Q: What does evGW@r2SCAN give for Al4Se4TeS (Pmm2)?
A: The calculated min. direct gap is 4.224 eV.

Q: What does WC give for Ca2ScAgS4 (calcium scandium silver sulfide) (P2/m, No. 10) (+2.4% uniaxial strain along [100], other dimensions held)?
A: The calculated min. direct gap is 0.944 eV.

Task: estimate the HSE06 result for In2Ga2B4AsP7 (P1, No. 1) (P1 order with 17% unlike pairs) (remark: doubtful: a label or description may not fit the structure that was computed).
Answer: calculated min. direct gap 1.015 eV and energy relative to the P1 ordering with 32% unlike pairs 5.605 meV/atom

Q: What does MGGAC give for K2Cu2STe (Amm2) (on the lattice of Rb2Cu2STe)?
A: The calculated min. direct gap is 1.913 eV.

Task: estimate the r2SCANh result for PbSn5Te6 (lead tin telluride) (C2/m, No. 12).
Answer: calculated min. direct gap 0.592 eV

Q: What does HSE06 give for SrYAuS3 (strontium yttrium gold sulfide) (C2/m, No. 12)?
A: The calculated min. direct gap is 0.852 eV.

Q: What does PBEsol give for CdAl4SbAs3Se (Pm, No. 6) (+2.25% biaxial strain in the (100) plane)?
A: The calculated min. direct gap is 0.615 eV.

Q: What does GW (G0W0@HSE06) give for C4H11NO2S (Pmn21) (+1.12% shear strain between [100] and [001])?
A: The calculated min. direct gap is 9.854 eV.

Task: estimate the rev-vdW-DF2 result for Ga3AlSe3S (P3m1, No. 156) (at 4.5 GPa).
Answer: calculated min. direct gap 1.234 eV

Task: estimate the evGW@r2SCAN result for LaCuOS (P4/nmm, No. 129) (on the lattice of LaCuOSe).
Answer: calculated min. direct gap 3.455 eV
As measured, unstrained LaCuOS (P4/nmm) has a band gap of 3.1 eV.

Task: estimate the r²SCAN result for Ge3SeTe2 (Pmmn, No. 59) (-1.2% uniaxial strain along [100]).
Answer: calculated min. direct gap 0.426 eV

Q: What does DSH give for tetragonal Y2Ge2O7?
A: The calculated min. direct gap is 7.531 eV.

Task: estimate the TASK result for Mg2HgCdTe4 (magnesium mercury cadmium telluride) (P3m1, No. 156).
Answer: calculated min. direct gap 1.481 eV

Task: estimate the HSE06 result for CsK2AsO4 (I-42m) (-1% uniaxial strain along [110]).
Answer: calculated min. direct gap 5.210 eV, directional harmonic mean hole mass ⟨1/mh*⟩⁻¹ 3.640 mₑ, strain-induced change in total energy 0.101 meV/atom and applied uniaxial stress (σ > 0 for tension) -0.149 GPa

Q: What does HSE06 give for Ca3Ti2O7 (calcium titanium oxide) (Imm2, No. 44)?
A: The calculated min. direct gap is 4.353 eV.
Measurements on Ca3Ti2O7 (Cmc21) find a band gap of 3.94 eV (single crystal, 300 K, optical absorption).

Q: What does HSE06 give for ordered Ge0.5Si0.5O2 (Cmmm, No. 65) (on the lattice of SnSiO4)?
A: The calculated min. direct gap is 3.206 eV, the Hill shear modulus is 114.8 GPa, the VRH Young's modulus is 263.5 GPa, the Hill-averaged Poisson ratio is 0.147, the polycrystalline P-wave velocity is 7.722 km s⁻¹ and the S-wave velocity of the polycrystalline material is 4.966 km s⁻¹.

Q: What does HSE06 give for ordered Zn0.375Cd0.625S (Pm, No. 6)?
A: The calculated min. direct gap is 2.431 eV.

Q: What does B3LYP give for Li2CdSiTe4 (I-42m, No. 121) (-1.5% uniaxial strain along [001])?
A: The calculated min. direct gap is 2.413 eV.

Q: What does PBEsol give for Pb5S2SeTe2 (I4mm, No. 107) (at 1 GPa)?
A: The calculated min. direct gap is 0.322 eV.

Task: estimate the SCAN0 result for C28H12F4N4O2S2 (P-1, No. 2).
Answer: calculated min. direct gap 1.518 eV

Q: What does PBEsol give for Sr2Sc2O5 (P4/mmm) (-2.25% biaxial strain in the (100) plane, other dimensions held)?
A: The calculated min. direct gap is 2.103 eV.

Task: estimate the r²SCAN result for In2PdHg2Cl8 (indium palladium mercury chloride) (C2/m, No. 12).
Answer: calculated min. direct gap 1.476 eV

Task: estimate the HSE06 result for La6Mn2InGaS14 (P3, No. 143) (no spin).
Answer: calculated min. direct gap 1.737 eV

Q: What does PBEsol give for KInCl3 (potassium indium chloride) (R-3, No. 148)?
A: The calculated min. direct gap is 2.269 eV.